Computed values

- LiZnPO4 (I-4): r2SCAN cell volume per atom 11.8 Å³ per atom; vs measured: LiZnPO4 (Cc): volume = 12.02 Å³/atom (diffraction)
- TiMoNi2Al4 (Pmm2), neutral Ni vacancy (next to 6 Al, 4 Ni and 2 Ti), 32-atom cell: SG4 D(E) averaged from about 0.4 eV below to about 0.4 eV above E<sub>F</sub> 0.666 states/eV per atom
- Pt<sub>2</sub>SnSSe<sub>5</sub> (P3m1), neutral vacancy on the selenium sublattice (site 2 of 5), 36-atom cell: HISS calculated width of the largest electronic gap close to E<sub>F</sub> 0.237 eV, calculated gap between the highest occupied and lowest unoccupied levels 0.237 eV
- (100)-oriented GaRh<sub>2</sub>CaSi surface (I4mm), 6.2 Å film: PBEsol electron work function 4.10 eV
- (100)-oriented Rh<sub>2</sub>Mg<sub>2</sub>Si surface (P4/mbm), 9.1 Å film: r2SCAN calculated energy gap 0.00 eV
- A15 AuTa<sub>3</sub> (Pm-3n), substitutional zirconium impurity at the tantalum site, 1 in 24: optB88-vdW (remark: doubtful: it includes the strain energy of another functional's geometry) energy of substitution -0.34 eV
- (11-20)-oriented ScCsGeBr<sub>6</sub> surface (P312), 3.5 Å film: HSE06 electron affinity 3.27 eV
- Co4NiAg3 (Cmmm): N12 net magnetic moment μ 0.86 μ_B/atom